Calculated properties

AM05 run on rhombohedral cadmium zirconate (space group R3c, No. 161), ε_biax = -0.5% in the (10-10) plane finished: cell volume per atom = 12.9 Å3/atom
PET-OMat-S (machine-learned potential) run on trigonal indium titanium arsenide (InTiAs2) (space group P3m1, No. 156) finished: cell volume per atom = 27.1 Å3/atom
r2SCAN meta-GGA run on cubic tin(II) telluride finished: cell volume per atom = 32.2 Å3/atom [observed: volume = 31.55 Å³/atom (diffraction)]
PET-OMat-S (machine-learned potential) run on monoclinic K2Hg3Ge2Te8 (space group C2, No. 5) finished: cell volume per atom = 38.9 Å3/atom
GGA-PBEsol run on CoNiTe2 (space group P-3m1), +1% uniaxial strain along [0001] finished: cell volume per atom = 17.7 Å3/atom
GFN1-xTB (tight binding) run on rhombohedral Ti4HfCN4 (space group R3m, No. 160), ε_biax = -0.75% in the (0001) plane finished: cell volume per atom = 9.4 Å3/atom
MACE-MPA-0 (machine-learned potential) run on Ti3Co3Ge2Si (space group P-6) finished: cell volume per atom = 13.5 Å3/atom
GGA-PBE run on zinc-blende boron phosphide finished: cell volume per atom = 11.7 Å3/atom [observed: volume = 11.68 Å³/atom (diffraction)]
GGA-PBEsol run on orthorhombic Nb-W-Mo compound NbWMo3 (space group Fmm2, No. 42), ε_biax = +1% in the (001) plane finished: cell volume per atom = 16.0 Å3/atom
Stillinger-Weber (force field) run on CdZnTe2 (space group R3m) finished: cell volume per atom = 31.0 Å3/atom
GGA-PBEsol run on chalcopyrite zinc tin phosphide (space group I-42d, No. 122), ε_biax = +1.6% in the (100) plane finished: cell volume per atom = 22.6 Å3/atom
GGA-PBEsol run on AuMg3 (space group P-6m2) finished: cell volume per atom = 20.4 Å3/atom [observed: AuMg3 (P-3c1): volume = 19.73 Å³/atom (diffraction)]
DFT-LDA run on trigonal calcium magnesium antimonide (CaMg2Sb2) (space group P-3m1, No. 164), ε_biax = -1.2% in the (10-10) plane finished: cell volume per atom = 26.5 Å3/atom [observed: unstrained CaMg2Sb2 (P-3m1): volume = 28.51 Å³/atom (diffraction)]
rev-vdW-DF2 run on trigonal Ti7SiC8 (space group P3m1, No. 156) finished: cell volume per atom = 11.8 Å3/atom
GGA-PBEsol run on hexagonal Ru-Mo-Ni compound RuMoNi6 (space group P-6m2, No. 187), P = 2.5 GPa finished: cell volume per atom = 11.2 Å3/atom
SevenNet-l3i5 (machine-learned potential) run on SrCaCu2Se4 (space group P4/mmm) finished: cell volume per atom = 23.2 Å3/atom
PET-OMat-S (machine-learned potential) run on orthorhombic HfSi2O6 (space group C222, No. 21), ε_biax = -2.4% in the (100) plane finished: cell volume per atom = 16.8 Å3/atom
GGA-PBEsol run on SrSnSb (space group R3) finished: cell volume per atom = 34.5 Å3/atom
MACE-MPA-0 (machine-learned potential) run on cubic potassium cadmium iodide (KCdI3) (space group Pm-3m, No. 221) finished: cell volume per atom = 43.0 Å3/atom
GGA-PBEsol run on rhombohedral cadmium zinc oxide (CdZnO2) (space group R3m, No. 160), ε_biax = +2% in the (0001) plane finished: cell volume per atom = 14.0 Å3/atom
rigid-ion Morse (force field) run on orthorhombic SnTiSi2O8 (space group Cmmm, No. 65) finished: cell volume per atom = 9.7 Å3/atom
RPBE run on WC-type niobium nitride (space group P-6m2, No. 187), ε_biax = -4.5% in the (0001) plane finished: cell volume per atom = 10.3 Å3/atom [observed: unstrained NbN (P-6m2): volume = 10.44 Å³/atom (diffraction)]
DFT-LDA run on Sr2LuNbO6 (space group Amm2) finished: cell volume per atom = 13.8 Å3/atom
optB88-vdW run on AuInI4 (space group R-3m) finished: cell volume per atom = 36.0 Å3/atom